Simulation summary

According to DFT-r2SCAN, Rh$_2$Si in #62 has a lattice constant a of 5.453 Å, a lattice constant b of 3.922 Å, a lattice constant c of 7.368 Å, a density of 9.859 g/cm³, a mean distance to the nearest neighbour of 2.418 Å and a shortest distance between two atoms of 2.390 Å. In the lab, it shows a = 5.41, b = 3.93, c = 7.38 Å (X-ray diffraction, on the paper's own axes) and a density of 9.899 g/cm³ (PbCl2 type, X-ray density).